First-principles data

With MACE-MPA-0 (machine-learned potential), we obtain for Co3Ge2Te2 (space group #166) (remark: doubtful: it relaxed to a cell whose proportions differ from the given one's by over 8%) a cell volume per atom of 17.4 Å³/atom.
With r²SCAN, we obtain for Mn5In2Al (space group I4/mmm) (remark: doubtful: it relaxed to a cell whose proportions differ from the given one's by over 8%) a cell volume per atom of 16.6 Å³/atom.
With LDA, we obtain for Pd6STe5 (space group #155) a cell volume per atom of 19.6 Å³/atom.
With GGA-PBEsol, we obtain for HfNi4Zn (space group #216) a cell volume per atom of 12.3 Å³/atom.
Calculations on AlCCrNi2 (space group #123) with PET-OMat-S (machine-learned potential) yield a cell volume per atom of 10.9 Å³/atom.
Calculations on AgBi6Co (space group #148) with GGA-PBEsol yield a cell volume per atom of 26.8 Å³/atom.
Calculations on AgCu4Pt3 (space group #25) (uniaxially strained by -1% along [010]) with r2SCAN+D3(BJ)-ATM yield a cell volume per atom of 13.6 Å³/atom.
With HSE06, we obtain for CoPtSi2Zr2 (space group #12) a cell volume per atom of 15.4 Å³/atom.
With MACE-MPA-0 (machine-learned potential), we obtain for Cu2Se (space group P-3m1) a cell volume per atom of 15.9 Å³/atom. Experimentally, Cu2Se (F-43m) has a volume of 16.60 Å³/atom (diffraction).
With BEEF-vdW, we obtain for BiBr6Cs2In (space group #225) a cell volume per atom of 44.3 Å³/atom.
Calculations on IrPt5 (space group #12) (at a pressure of 12 GPa) with r²SCAN yield a cell volume per atom of 14.5 Å³/atom.
Calculations on Ti2Ta2Ru2Co3Ni3 (space group P1) with GGA-PBEsol yield a cell volume per atom of 12.8 Å³/atom.
Calculations on Ru7Ti (space group #225) with PET-OMat-S (machine-learned potential) yield a cell volume per atom of 14.0 Å³/atom.
Calculations on Al2Fe6O (space group #225) (spin-parallel state) with GGA-PBEsol yield a cell volume per atom of 10.6 Å³/atom.
With PET-MAD-S 1.6 (machine-learned potential), we obtain for GaMg2N4Sb (space group #6) a cell volume per atom of 13.0 Å³/atom.
With r²SCAN, we obtain for Cu3NiPdSc (space group #160) a cell volume per atom of 13.2 Å³/atom.
Calculations on MgAg2GeSe4 (space group I-42m) with N12 yield a cell volume per atom of 25.5 Å³/atom.
With r2SCAN+rVV10, we obtain for PdAgCu3 (space group C2/c) a cell volume per atom of 13.1 Å³/atom.
Calculations on Sr2GaNbO6 (space group I4/m) with MACE-MPA-0 (machine-learned potential) yield a cell volume per atom of 12.7 Å³/atom.
With HSE06, we obtain for H6Rb3Rh (space group #225) a cell volume per atom of 16.6 Å³/atom.
With rev-vdW-DF2, we obtain for Mo2S4Se2V (space group #156) a cell volume per atom of 19.0 Å³/atom.
Calculations on chalcopyrite cadmium tin diphosphide (space group #122) (+1.5% equibiaxial strain in (001)) with r²SCAN yield a cell volume per atom of 25.8 Å³/atom.
Calculations on ordered Mg0.25Cd0.25Hg0.5Te (space group #99) with GGA-PBEsol yield a cell volume per atom of 27.0 Å³/atom.
Calculations on C2N2Se2Zn (space group #12) (at a pressure of 0.5 GPa) with vdW-DF3-opt2 yield a cell volume per atom of 18.1 Å³/atom.